Computed values

Mo2Se3Te (P3m1), -1% uniaxial strain along [11-20]; MACE-MPA-0+D3(BJ) (machine-learned potential) (remark: without LO-TO splitting); highest zone-center phonon frequency: 331 cm-1
Y2CoZn4Pb4 (#25); PET-OMat-S (machine-learned potential) (remark: without LO-TO splitting); highest zone-center phonon frequency: 187 cm-1
InAl2Sb3 (P3m1), +1% uniaxial strain along [1-100]; PBE (remark: without LO-TO splitting); highest zone-center phonon frequency: 307 cm-1
InAlP2 (#160), in the GaAlP2 lattice; PBEsol (remark: without LO-TO splitting); highest zone-center phonon frequency: 484 cm-1
Os (#194), biaxial ε_∥ = +1.5%, (0001) plane; r²SCAN (remark: without LO-TO splitting); highest zone-center phonon frequency: 222 cm-1
LiSbSeTe (P3m1); PBE (remark: without LO-TO splitting); highest zone-center phonon frequency: 253 cm-1
cubic perovskite SrHfO3; PBEsol (remark: without LO-TO splitting); highest zone-center phonon frequency: 597 cm-1
SrCaZr2O6 (Cmmm); rigid-ion Morse (force field) (remark: without LO-TO splitting); highest zone-center phonon frequency: 880 cm-1
GaAlNP (R3m); r²SCAN (remark: without LO-TO splitting); highest zone-center phonon frequency: 687 cm-1
InGaSeTe (P-3m1), +2% biaxial strain in the (0001) plane; MACE-MPA-0+D3(BJ) (machine-learned potential) (remark: without LO-TO splitting); highest zone-center phonon frequency: 242 cm-1
zinc-blende HgSe, biaxial ε_∥ = +2.4%, (001) plane; Stillinger-Weber (force field) (remark: without LO-TO splitting); highest zone-center phonon frequency: 213 cm-1; vs experimental value: unstrained HgSe (F-43m): highest zone-centre phonon = 132 cm⁻¹ (far-infrared reflectivity)
ZnHgSTe (Pmm2); LDA (remark: without LO-TO splitting); highest zone-center phonon frequency: 255 cm-1
In2YAlN4 (#8); PET-OMat-S (machine-learned potential) (remark: without LO-TO splitting); highest zone-center phonon frequency: 621 cm-1
HgZnTe2 (#160), biaxial ε_∥ = +2%, (0001) plane; PBEsol (remark: without LO-TO splitting); highest zone-center phonon frequency: 172 cm-1
SnS2, freestanding sheet, +4% uniaxial strain along the shortest lattice vector; MACE-MPA-0 (machine-learned potential) (remark: without LO-TO splitting); highest zone-center phonon frequency: 311 cm-1
GeNiSi (#216); PET-OMat-S (machine-learned potential) (remark: without LO-TO splitting); highest zone-center phonon frequency: 253 cm-1
RuPd2NiSi8 (#8); PET-OMat-S (machine-learned potential) (remark: without LO-TO splitting); highest zone-center phonon frequency: 374 cm-1
PtAl2 (#139), -3% (001) biaxial strain, out-of-plane dimension fixed; PW91 (remark: without LO-TO splitting); highest zone-center phonon frequency: 449 cm-1
NaAgO (#216), +2% (001) biaxial strain, out-of-plane dimension fixed; PBEsol (remark: without LO-TO splitting); highest zone-center phonon frequency: 235 cm-1
FeSi-type RuSi (#198); AM05 (remark: without LO-TO splitting); highest zone-center phonon frequency: 452 cm-1
Cd3Be3SSe5 (#156); PBEsol (remark: without LO-TO splitting); highest zone-center phonon frequency: 594 cm-1
perovskite BaZrS3 (#62); PBEsol (remark: without LO-TO splitting); highest zone-center phonon frequency: 363 cm-1
LuCuPI (#156); PET-OMat-S+D3(BJ) (machine-learned potential) (remark: without LO-TO splitting); highest zone-center phonon frequency: 383 cm-1
LiPF6 (#148); PBEsol (remark: without LO-TO splitting); highest zone-center phonon frequency: 799 cm-1
cuprite Cu2O, biaxial ε_∥ = +1.5%, (001) plane; PET-OMat-S (machine-learned potential) (remark: without LO-TO splitting); highest zone-center phonon frequency: 624 cm-1; vs experimental value: unstrained Cu2O (cuprite, Pn-3m): highest zone-centre phonon = 605 cm⁻¹ (single crystal, infrared reflectance with Kramers-Kronig transformation)
BaPdCdCu (#216); SevenNet-0 (machine-learned potential) (remark: without LO-TO splitting); highest zone-center phonon frequency: 119 cm-1
In2GaPSb2 (#44), [100]–[001] shear strain: +5.4%; PBE (remark: without LO-TO splitting); highest zone-center phonon frequency: 291 cm-1
wurtzite BP (P63mc), at 2.5 GPa; LDA (remark: without LO-TO splitting); highest zone-center phonon frequency: 829 cm-1; vs experimental value: BP (zinc blende, F-43m) at ambient pressure: highest zone-centre phonon = 794 cm⁻¹ (300 K, Raman scattering)
PdGe (#186), in the PbGe lattice; rev-vdW-DF2 (remark: without LO-TO splitting); highest zone-center phonon frequency: 91 cm-1
rock-salt SrTe (#225); rSCAN (remark: without LO-TO splitting); highest zone-center phonon frequency: 117 cm-1
CrNb2N3 (#139); MACE-MPA-0 (machine-learned potential) (remark: not the ground state; without LO-TO splitting); highest zone-center phonon frequency: 474 cm-1
InAlAsBi (#156), in the InAlAsSb lattice; PBE (remark: without LO-TO splitting); highest zone-center phonon frequency: 287 cm-1